[PET-OMat-S (machine-learned potential)] ordered HgS0.5Te0.5 (space group P3m1), +1% uniaxial strain along [0001] (remark: without LO-TO splitting): ω_max(Γ) = 220 cm⁻¹
[DFT-PBE] ordered In0.5Al0.5P (space group P3m1), -0.5% biaxial strain in the (0001) plane (remark: without LO-TO splitting): ω_max(Γ) = 424 cm⁻¹
[PET-OMAD-S (machine-learned potential)] ordered CdSe0.5Te0.5 (space group R3m), -1% biaxial strain in the (0001) plane (remark: without LO-TO splitting): ω_max(Γ) = 176 cm⁻¹
[DFT-PBE] vanadium(II) fluoride (space group P42/mnm), +1% biaxial strain in the (001) plane, other dimensions held (remark: without LO-TO splitting): ω_max(Γ) = 438 cm⁻¹
[DFT-PBEsol] WMo2 (space group P-3m1), +2.4% uniaxial strain along [0001], other dimensions held (remark: without LO-TO splitting): ω_max(Γ) = 233 cm⁻¹
[PET-OMat-S (machine-learned potential)] Al2InN3 (space group I4/mmm), on the lattice of Sc2InN3 (remark: without LO-TO splitting): ω_max(Γ) = 585 cm⁻¹
[DFT (LDA)] CuAu-I ordered In0.5Ga0.5As, +1.6% biaxial strain in the (001) plane, other dimensions held (remark: without LO-TO splitting): ω_max(Γ) = 235 cm⁻¹
[RPBE] MgCu2 (space group Fd-3m), at 15 GPa (remark: without LO-TO splitting): ω_max(Γ) = 389 cm⁻¹
[DFT-PBE] HgBiS2 (space group P3m1) (remark: without LO-TO splitting): ω_max(Γ) = 270 cm⁻¹
[DFT-PBEsol] hcp Ni (space group P63/mmc), +1.6% uniaxial strain along [1-100], other dimensions held (remark: without LO-TO splitting): ω_max(Γ) = 298 cm⁻¹
[rev-vdW-DF2] LiPO3 (space group R3m) (remark: without LO-TO splitting): ω_max(Γ) = 1239 cm⁻¹
[DFT-PBEsol] tungsten mononitride (space group P63mc) (remark: without LO-TO splitting): ω_max(Γ) = 730 cm⁻¹
[rev-vdW-DF2] Al2NP (space group P-6m2) (remark: without LO-TO splitting): ω_max(Γ) = 711 cm⁻¹
[DFT-PBE] cotunnite HfO2 (space group Pnma) (remark: without LO-TO splitting): ω_max(Γ) = 681 cm⁻¹ [experiment: HfO2 (P21/c): highest zone-centre phonon = 773 cm⁻¹ (Raman scattering)]
[PET-OMAD-S (machine-learned potential)] Bi2Sb2P3Br3 (space group Cm) (remark: without LO-TO splitting): ω_max(Γ) = 330 cm⁻¹
[GFN1-xTB (tight binding)] W7Ru (space group P-4m2) (remark: without LO-TO splitting): ω_max(Γ) = 377 cm⁻¹
[MACE-MPA-0+D3(BJ) (machine-learned potential)] MgZn5O6 (space group Cm) (remark: without LO-TO splitting): ω_max(Γ) = 566 cm⁻¹
[GFN1-xTB (tight binding)] SnSi4C5 (space group P3m1), -3.6% biaxial strain in the (0001) plane, other dimensions held (remark: without LO-TO splitting): ω_max(Γ) = 938 cm⁻¹
[DFT-PBEsol] ordered In0.5Ga0.5P0.5As0.5 (space group P3m1) (remark: without LO-TO splitting): ω_max(Γ) = 338 cm⁻¹
[SevenNet-l3i5 (machine-learned potential)] CoCuGaSb (space group Pmc21) (remark: without LO-TO splitting): ω_max(Γ) = 215 cm⁻¹
[DFT-PBEsol] ordered Cd0.25Mg0.75S0.75Se0.25 (space group P3m1) (remark: without LO-TO splitting): ω_max(Γ) = 384 cm⁻¹
[MACE-MPA-0 (machine-learned potential)] orthorhombic iron diselenide, +3% uniaxial strain along [001] (remark: without LO-TO splitting): ω_max(Γ) = 238 cm⁻¹
[PET-OMat-S (machine-learned potential)] RuNiSi2 (space group P21), +1.6% biaxial strain in the (100) plane (remark: without LO-TO splitting): ω_max(Γ) = 424 cm⁻¹
[PET-OMAD-S (machine-learned potential)] silicon-XII, at 7.5 GPa (remark: without LO-TO splitting): ω_max(Γ) = 537 cm⁻¹ [experiment: Si (diamond, Fd-3m) at ambient pressure: highest zone-centre phonon = 15.56 THz (Raman spectroscopy)]